Calculated properties

| crystal | symmetry | case | method | result | measured |
|---|---|---|---|---|---|
| PtRu₅ | Pmmm | - | PET-OMat-S (machine-learned potential) | G_VRH 170.0 GPa; Young's modulus E in the Hill approximation 425.2 GPa | - |
| PdPt₂Ni₂ | Imm2 | - | EAM (force field) | G_VRH 51.68 GPa; Young's modulus E in the Hill approximation 143.2 GPa; νH 0.386; longitudinal acoustic velocity (polycrystalline average) 4.258 km s⁻¹; polycrystalline transverse sound velocity 1.836 km s⁻¹; ΘD (elastic) 260.7 K | - |
| CoNi₂RhAl₄ | Fmm2 | - | PET-OMat-S (machine-learned potential) | G_VRH 53.65 GPa; Young's modulus E in the Hill approximation 145.3 GPa; max. Γ phonon freq. (computed cell) 377.6 1/cm; energy difference ΔE with respect to the Pmmm ordered configuration 5.145 meV/atom | - |
| Li₄AgF₅ | C2/m | - | PET-MAD-S 1.6+D3(BJ) (machine-learned potential) | G_VRH 30.49 GPa; Young's modulus E in the Hill approximation 78.82 GPa | - |
| MgGeN₂ | P3m1 | - | LDA | G_VRH 78.48 GPa; Young's modulus E in the Hill approximation 199.3 GPa; C11 266.9 GPa; C12 100.2 GPa; C13 65.36 GPa; C33 302.1 GPa | - |
| Ti3Pd3Ga2B | Amm2 | - | PET-OMat-S (machine-learned potential) | G_VRH 56.43 GPa; Young's modulus E in the Hill approximation 148.3 GPa | - |
| ScIn₂AlO₆ | R3 | - | SevenNet-l3i5 (machine-learned potential) | G_VRH 73.62 GPa; Young's modulus E in the Hill approximation 192.9 GPa; C11 295.6 GPa; C12 143.1 GPa; C13 105.8 GPa; C33 239.0 GPa | - |
| AlP | R3̄m | cell parameters taken from GaP | GFN1-xTB (tight binding) | G_VRH 24.09 GPa; Young's modulus E in the Hill approximation 61.47 GPa; C11 69.46 GPa; C12 25.43 GPa; C13 28.94 GPa; C33 119.2 GPa | - |
| WZrS4 | P-6m2 | - | PBE+D3(BJ) | G_VRH 25.48 GPa; Young's modulus E in the Hill approximation 65.98 GPa; C11 167.4 GPa; C12 72.09 GPa; C13 9.08 GPa; C33 58.78 GPa | - |
| zinc blende GaAs | - | - | LDA | G_VRH 45.78 GPa; Young's modulus E in the Hill approximation 114.0 GPa; C11 116.9 GPa; C12 53.61 GPa; C44 58.61 GPa | shear modulus = 46.6 GPa, Young's modulus = 117 GPa, C11 = 118.1 GPa (zincblende, single crystal, pure), C12 = 53.8 GPa (zinc blende, 300 K), C44 = 59.44 GPa (single crystal, 300 K) |
| In₃Na₅O₄ | I4/mmm | - | SevenNet-0 (machine-learned potential) | G_VRH 19.25 GPa; Young's modulus E in the Hill approximation 48.14 GPa | - |
| HfWSe₂Te₂ | P2/m | - | MACE-MPA-0 (machine-learned potential) | G_VRH 17.17 GPa; Young's modulus E in the Hill approximation 42.14 GPa; νH 0.227; longitudinal acoustic velocity (polycrystalline average) 2.423 km s⁻¹; polycrystalline transverse sound velocity 1.440 km s⁻¹; ΘD (elastic) 160.4 K | - |
| BaWO₃ | Pm3̄m | - | PET-OMAD-S (machine-learned potential) | G_VRH 80.23 GPa; Young's modulus E in the Hill approximation 212.7 GPa; C11 352.2 GPa; C12 128.3 GPa; C44 64.05 GPa; νH 0.325 | - |
| ordered Sc₀.₂₅Ga₀.₂₅Al₀.₅N | P4̄2m | - | PET-OMat-S (machine-learned potential) | G_VRH 78.59 GPa; Young's modulus E in the Hill approximation 203.6 GPa; C11 233.1 GPa; C12 128.5 GPa; C13 133.2 GPa; C33 237.2 GPa | - |
| antifluorite Mg₂Pb | - | cell parameters taken from Mg₂Sn | r²SCAN | G_VRH 33.04 GPa; Young's modulus E in the Hill approximation 80.71 GPa; C11 85.51 GPa; C12 29.71 GPa; C44 36.98 GPa | unstrained Mg2Pb (Fm-3m): shear modulus = 28.3 GPa, Young's modulus = 68.2 GPa, C11 = 71.7 GPa, C12 = 22.1 GPa, C44 = 30.9 GPa |
| V₂CO | R3̄m | - | PET-OMat-S (machine-learned potential) | G_VRH 100.4 GPa; Young's modulus E in the Hill approximation 255.7 GPa; C11 330.6 GPa; C12 126.3 GPa; C13 112.9 GPa; C33 329.6 GPa | - |
| PbGeO3 | Pm-3m | - | r²SCAN | G_VRH 128.4 GPa; Young's modulus E in the Hill approximation 319.2 GPa; C11 333.9 GPa; C12 143.2 GPa; C44 156.8 GPa | - |
| CoPtNiAl | Pmmm | - | PET-OMat-S (machine-learned potential) | G_VRH 74.05 GPa; Young's modulus E in the Hill approximation 195.3 GPa; νH 0.319; longitudinal acoustic velocity (polycrystalline average) 4.997 km s⁻¹; polycrystalline transverse sound velocity 2.577 km s⁻¹; ΘD (elastic) 368.7 K | - |
| ordered Mg₀.₅Zn₀.₅Sc₂O₄ | F4̄3m | - | MACE-MPA-0 (machine-learned potential) | G_VRH 70.23 GPa; Young's modulus E in the Hill approximation 182.1 GPa; C11 217.8 GPa; C12 114.4 GPa; C44 86.24 GPa; νH 0.296 | - |
| diamond (C) | - | - | PBE | G_VRH 511.9 GPa; Young's modulus E in the Hill approximation 1097 GPa; C11 1034 GPa; C12 122.8 GPa; C44 553.5 GPa | shear modulus = 536 GPa (diamond, Voigt average of single-crystal constants), Young's modulus = 1200 GPa (diamond, 298 K), C11 = 1076 GPa (diamond, single crystal, 298 K, adiabatic), C12 = 125 GPa (cubic, single crystal), C44 = 576 GPa (cubic, single crystal) |
| Ti₃Nb₃C₂N₄ | P3m1 | - | MACE-MPA-0 (machine-learned potential) | G_VRH 138.3 GPa; Young's modulus E in the Hill approximation 355.8 GPa; C11 461.1 GPa; C12 186.7 GPa; C13 206.3 GPa; C33 386.3 GPa | - |
| AgBiV₄O₁₂ | P1̄ | - | PET-OMAD-S (machine-learned potential) | G_VRH 25.44 GPa; Young's modulus E in the Hill approximation 63.44 GPa; νH 0.247; longitudinal acoustic velocity (polycrystalline average) 4.139 km s⁻¹; polycrystalline transverse sound velocity 2.399 km s⁻¹; ΘD (elastic) 322.3 K | - |
| ilmenite-type ZnGeO3 | R-3 | - | PET-MAD-S 1.6 (machine-learned potential) | G_VRH 64.56 GPa; Young's modulus E in the Hill approximation 174.1 GPa; C11 376.2 GPa; C12 163.2 GPa; C13 99.21 GPa; C33 282.1 GPa | - |
| Sr₃Ti₂NbO₉ | P4/mmm | - | SevenNet-l3i5 (machine-learned potential) | G_VRH 83.93 GPa; Young's modulus E in the Hill approximation 214.2 GPa; C11 298.3 GPa; C12 95.41 GPa; C13 91.81 GPa; C33 282.1 GPa | - |